Computed values

- MnFe2O4 in Imma, transition: Curie: HSE06 fit to orders, Monte Carlo Curie temperature by the fit to orders in HSE06 759 K; vs measured: MnFe2O4 (spinel, Fd-3m): Curie temperature 573 K (about 20% inverse)
- BiNbReO6 in P-1, #2: HSE06 volume 12.7 Å³ per atom
- GaSbTe in R-3m, #166: r2SCAN+rVV10 volume 32.0 Å³ per atom
- GaAl2V3O12 in C2, #5: r2SCAN mean linear thermal expansion at 300 K in the full quasi-harmonic approximation by r2SCAN 13.7 10⁻⁶/K, share of the positive part of the expansion at 300 K that modes with a negative Grüneisen parameter cancel, by r2SCAN 13 %
- Sn2GeO4 in P21: r2SCAN+rVV10 volume 15.2 Å³ per atom
- V3W5Cu2 in P4mm, #99: r2SCAN volume 14.3 Å³ per atom
- Ag3Al in Pmma, #51, nonmagnetic calculation: r2SCAN density 8.72 g/cm³, cohesive energy 3.07 eV/atom, states at Fermi level 0.275 per eV per atom; vs measured: Ag3Al (Mn type (cP20), P4332): density 8.7 g/cm³
- Mn5NiSi6 in P3: r2SCAN volume 11.6 Å³ per atom
- ScSbF6 in Cc, #9: r2SCAN+rVV10 formation energy -3.38 eV per atom
- ZnWSiN4 in Pm: r2SCAN density 7.96 g/cm³, energy above competing phases 135 meV/atom, cohesive energy 5.37 eV/atom, states at Fermi level 0.04 per eV per atom
- copper monoselenide in F-43m, #216, nonmagnetic calculation: r2SCAN+rVV10 formation energy -0.17 eV per atom; vs measured: CuSe (P63/mmc): formation enthalpy -41 kJ/mol, or -0.21 eV/atom (298 K, thermochemical tables)
- MgNb2RuSe6 in Pm, #6: r2SCAN+rVV10 density 6.57 g/cm³, energy above competing phases 65 meV/atom, cohesive energy 4.77 eV/atom, states at Fermi level 0.13 per eV per atom
- CrVTe4 in Pmn2_1, #31: r2SCAN+rVV10 magnetic moment 0.84 μB per atom
- CuIn2GeO6 in Pnma, #62: PET-OMat, harmonic, on a structure that the potential relaxed and DFT didn't lowest optical phonon at Γ (negative if imaginary) by a learned potential 9 cm⁻¹, highest phonon at Γ without the LO shift by a learned potential 702 cm⁻¹, lowest phonon among the waves that double the cell (negative if imaginary) by a learned potential -34 cm⁻¹, most imaginary phonon (negative, or 0 if there is none) by a learned potential -34 cm⁻¹, top of the phonon spectrum by a learned potential 704 cm⁻¹
- yttrium monoaluminate in Cmcm, #63: r2SCAN magnetic moment 0.00 μB per atom
- Li2BeCl4 in P-3m1: r2SCAN0 formation energy -1.93 eV per atom; vs measured: Li2BeCl4 (phase not stated): formation enthalpy -1320 kJ/mol (298 K)
- BaSiBi in P1, #1: r2SCAN volume 37.0 Å³ per atom
- Rb3Na2SiP3(010) slab in Ibam, #72: r2SCAN ionization energy 1.63 eV
- Sn3SbAs in R-3m, #166: r2SCAN+rVV10 density 6.79 g/cm³, energy above competing phases 31 meV/atom, cohesive energy 3.27 eV/atom, states at Fermi level 0.36 per eV per atom
- CaPdAs in Pnma: r2SCAN shear modulus 40 GPa, Young's modulus 104 GPa
- MoPO4 in Pnma, #62: r2SCAN largest atomic moment 1.28 μB, magnetisation 0.00 T, lead of parallel spins over the best other order -189 meV per magnetic atom
- Au2SbO3 in P-1, #2: r2SCAN+rVV10 volume 13.4 Å³ per atom
- Co4Ni3Pd in Amm2, #38: r2SCAN shear modulus 80 GPa, Young's modulus 213 GPa
- Mn5Si3N8 in P-4, #81: r2SCAN formation energy -0.87 eV per atom